Simulation summary

compound & symmetry & system & theory & remark & result & lab value \\
\hline
TiRu3O8 & Immm & - & r2SCAN & - & longest center-to-vertex distance in the O coordination polyhedron 2.012 Å & - \\
Ba₂PbHf₃O₉ & P4/mmm & +1.5% (110) biaxial strain & PBE & - & a 4.197 Å; unit cell dimension c 12.74 Å; mass per unit volume 8.598 g/cm³; mean nearest-neighbour (NN) spacing 2.268 Å; min. Pb–1NN distance 2.930 Å; longest center-to-vertex distance in the Pb coordination polyhedron 3.004 Å & - \\
MgMnSeTe & Pm & uniaxially strained by +2% along [001] & PET-OMat-S (machine-learned potential) & - & atomic volume 23.3 A^3/atom & - \\
monoclinic TiO & - & -3% (001) biaxial strain & PBE & - & longest center-to-vertex distance in the O coordination polyhedron 2.159 Å; ε_zz (z normal to the (001) plane) 2.376 % & - \\
WCr₃N₄ & P-6m2 & -0.8% (11-20) biaxial strain & PBE & doubtful & atomic volume 8.7 A^3/atom & - \\
SnF₂Br₂ & Cmmm & (010)-plane biaxial strain: +2.4%, cell clamped out of plane & LDA & - & conduction-band effective mass 0.42 mₑ & - \\
PtPdSi2 & Cc & - & PBE & - & a 7.101 Å; unit-cell parameter b 12.15 Å; unit cell dimension c 5.640 Å; mass per unit volume 9.769 g/cm³; mean nearest-neighbour (NN) spacing 2.449 Å; cell angle beta (conventional cell) 90.05 deg & - \\
Ge2SSe & - & sheet & LDA & - & calculated band-gap energy 0.94 eV & - \\
Sr₂MnCoO₆ & Fm-3m & - & optB88-vdW & - & density of states N(E) averaged over approximately E_F ± 0.2 eV 0.764 states/eV per atom; spin polarization near the Fermi level -12.73 %; max. atomic spin moment m_s 2.624 μ_B & - \\
PbSnI₆ & R3 & +2.25% [1-100]/[0001] shear strain & PBE0@PBE & - & calculated band-gap energy 1.81 eV & - \\
LuNi₅ & P6/mmm & - & r2SCAN & - & magnetic moment per atom 0.29 Bohr magnetons per atom & - \\
La₄VAl₁₅ & R-3m & - & PBE & - & max. atomic spin moment m_s 1.630 μ_B & - \\
PtNiSi₂ & Pmc2₁ & (100)-plane biaxial strain: +3%, cell clamped out of plane & PBE & - & density of states N(E) averaged over approximately E_F ± 0.2 eV 0.287 states/eV per atom; E_strain 26.85 meV per atom; mean biaxial stress (tension positive) 9.842 GPa & - \\
Mg₂In₃As₃ & P4mm & - & PET-OMat-S (machine-learned potential) & doubtful: it relaxed to a cell whose proportions differ from the given one's by over 8%; without LO-TO splitting & highest optical phonon frequency at Γ 189 cm^-1 & - \\
TaMoSe₄ & - & two-dimensional (2D) nanosheet, in-plane uniaxial ε = +1%, ⊥ shortest lattice translation & LDA (VWN) & - & density of states N(E) averaged over approximately E_F ± 0.2 eV 0.579 states/eV per atom & - \\
Mg6SSe4Te & P3m1 & - & MACE-MPA-0 (machine-learned potential) & without LO-TO splitting & highest optical phonon frequency at Γ 351 cm^-1 & - \\
CrGeTe₃ & - & two-dimensional (2D) nanosheet, +1.2% in-plane biaxial strain & r2SCAN & - & E_vac − E_CBM 4.56 eV & - \\
W₃HfS₈ & P-6m2 & -1% (0001) biaxial strain & GFN1-xTB (tight binding) & - & E_strain 2.417 meV per atom; mean biaxial stress (tension positive) -2.183 GPa & - \\
Si₃Ge₃N₈ & R3 & - & PBE+D3(BJ) & doubtful & direction-averaged hole mass m_h (harmonic mean) 1.530 mₑ & - \\
In₄GaAsSb₄ & R-3m & under 1 GPa pressure & LAK & - & calculated band-gap energy 0.00 eV & - \\
ilmenite-type MnSnO₃ & - & -1.5% (0001) biaxial strain & PBE & - & atomic volume 12.2 A^3/atom & unstrained MnSnO3 (R-3): volume 12.02 Å³/atom (diffraction) \\
FePtNi₂ & P2/m & - & PBEsol & - & mass per unit volume 12.74 g/cm³; mean nearest-neighbour (NN) spacing 2.553 Å; a 4.393 Å; unit-cell parameter b 2.612 Å; unit cell dimension c 4.436 Å; cell angle beta (conventional cell) 109.3 deg & - \\
MnCoPtNi & Pmmm & -2.25% (100) biaxial strain & MACE-MPA-0 (machine-learned potential) & - & atomic volume 12.6 A^3/atom & - \\
TiW₃O₈ & P2/m & - & revTPSS & doubtful: it includes the strain energy of another functional's geometry & formation energy from the elements -2.04 eV per atom & - \\